DFT results

[DFT (r2SCAN)] BaPdO3 (P6_3/mmc): me* = 1.06 m0
[rVV10] MoTiSe2Te2 (P2/m): enthalpy of formation = -0.49 eV per atom
[DFT-PBEsol] Ti3RhNi2 (P4/mmm): compression modulus = 186 GPa
[DFT (LDA)] NiAs-type ScTe (P63/mmc), +2% biaxial strain in the (11-20) plane, other dimensions held (remark: without LO-TO splitting): highest Γ-point phonon frequency = 219 cm^-1
[DFT (LDA)] Si2Se3S (P2_1): me* = 0.54 m0
[DFT (r2SCAN)] Co2Sn3Pb (Fmm2): V/N = 18.7 Å³ per atom
[rev-vdW-DF2] scheelite LuVO4, under 10 GPa: V/N = 10.8 Å³ per atom; vs measured: LuVO4 (I41/amd) at ambient pressure: volume 12.80 Å³/atom (298 K, diffraction)
[DFT-PBEsol] hcp Ag (P6_3/mmc): N(E) within ~0.4 eV of EF = 0.294 states/eV per atom, highest Γ-point phonon frequency of the simulation cell = 177.2 cm^-1
[hybrid DFT (HSE06)] SrGeNb2O8 (C2/m), under biaxial strain of -1% in the (001) plane: unit-cell edge length a = 8.790 angstrom, cell length b = 5.717 angstrom, c-axis lattice parameter = 7.204 angstrom, crystal density = 4.349 g/cm³, mean nearest-neighbour (NN) spacing = 1.887 angstrom, shortest bond length from Ge to its first coordination sphere = 1.844 angstrom
[PET-OMat-S+D3(BJ) (machine-learned potential)] In2GaAlSb4 (I-4): compression modulus = 46 GPa
[mBEEF] IrPt3Rh4 (R-3m), under 4.5 GPa: N(E) within ~0.2 eV of EF = 1.306 states/eV per atom
[HSEsol] ZrTi3C2 (Pm): V/N = 13.8 Å³ per atom
[rev-vdW-DF2] gamma-InSe (R3m), -3% biaxial strain in the (0001) plane: lowest zone-center optical phonon frequency (negative if imaginary) = 37.58 cm^-1, κl,avg (300 K) = 6.607 W m⁻¹ K⁻¹, lattice thermal conductivity perpendicular to the c axis at room temperature = 9.218 W m⁻¹ K⁻¹, c-axis lattice thermal conductivity at room temperature = 1.386 W m⁻¹ K⁻¹, directionally averaged lattice thermal conductivity at room temperature without isotope scattering = 6.730 W m⁻¹ K⁻¹; vs measured: unstrained InSe (R3m): thermal conductivity 0.76 W/(m K) (along c, 295 K, time-domain thermoreflectance); unstrained InSe (γ, R3m): thermal conductivity 1.74 W/(m K) (along c), thermal conductivity 8.5 W/(m K) (in the basal plane)
[hybrid DFT (HSE06)] InGa5BN7 (R3m): calculated lowest direct band-gap energy E_dir = 1.858 eV, hole conductivity effective mass (directional harmonic mean) = 0.660 m0
[HSEsol] CdY3N (Pm-3m): N(E) within ~0.2 eV of EF = 0.458 states/eV per atom, Hill shear modulus = 70.78 GPa, polycrystalline Young's modulus (Hill) = 168.9 GPa, elastic constant C11 = 181.6 GPa, elastic constant C12 = 47.02 GPa, elastic constant C44 = 73.19 GPa
[MS2] ScHfZr2N (P4/mmm): calculated VBM–CBM gap = 0.00 eV
[DFT-PBEsol] InSn (P4/mmm), under 3 GPa: unit-cell edge length a = 3.132 angstrom, c-axis lattice parameter = 5.051 angstrom, crystal density = 7.827 g/cm³, mean nearest-neighbour (NN) spacing = 3.132 angstrom, shortest bond length from Sn to its first coordination sphere = 3.132 angstrom, maximum first-shell bond length around tin = 3.359 angstrom
[MACE-MPA-0+D3(BJ) (machine-learned potential)] Ti2Sn3S7Se3 (P3m1): V/N = 21.9 Å³ per atom
[DFT (LDA)] In2SnS5 (P1): calculated VBM–CBM gap = 1.21 eV
[DFT-PBEsol] SiGeO4 (Cc): V/N = 15.6 Å³ per atom
[SCAN] AgIrS2 (R-3m) (remark: doubtful: it includes the strain energy of another functional's geometry): enthalpy of formation = -0.26 eV per atom
[PBEsol+DMFT] Fe2NiPd (Cmmm), on the lattice of Fe2PtPd: calculated VBM–CBM gap = 0.00 eV
[hybrid DFT (HSE06)] Zr3NbSi2C2 (P3m1): N(E) within ~0.2 eV of EF = 0.412 states/eV per atom
[PET-OMat-S (machine-learned potential)] NaAlSiSe4 (I-4), in the AgAlSiSe4 lattice: lowest zone-center optical phonon frequency (negative if imaginary) = 57.01 cm^-1
[MS-PBEl] BaAl (Pm-3m): N(E) within ~0.2 eV of EF = 0.844 states/eV per atom, average Fermi velocity = 4.844 10⁵ m/s
[DFT-PBEsol] Zr6CN5 (P-3m1): compression modulus = 263 GPa
[G0W0+BSE] thortveitite-type Cd2V2O7: Eb (lowest direct exciton) = 1.329 eV, lowest dipole-allowed exciton energy = 3.276 eV, refractive index at λ = 589 nm from the Bethe–Salpeter equation = 2.126
[DFT-PBEsol] PtAu (R-3m): compression modulus = 230 GPa
[LDA+SOC] Pd2S2IBr3 (Pm) (remark: doubtful: it includes the strain energy of another functional's geometry): enthalpy of formation = -0.46 eV per atom
[DFT (r2SCAN)] InMg5 (P4/mmm): N(E) within ~0.2 eV of EF = 0.381 states/eV per atom, directionally averaged bare plasma frequency = 7.801 eV, intraband plasma energy for polarisation parallel to the basal plane = 8.053 eV, Drude plasma frequency for light polarized along c = 7.268 eV, directionally averaged resistivity–mean free path product = 9.632 10⁻¹⁶ Ω m², resistivity–mean free path product in the basal plane = 9.210 10⁻¹⁶ Ω m²
[HISS] V5Si (R-3m): V/N = 12.9 Å³ per atom
[SevenNet-l3i5 (machine-learned potential)] Zr2Ni2Sn (Cmmm), -0.75% biaxial strain in the (010) plane: lowest zone-center optical phonon frequency (negative if imaginary) = 69.88 cm^-1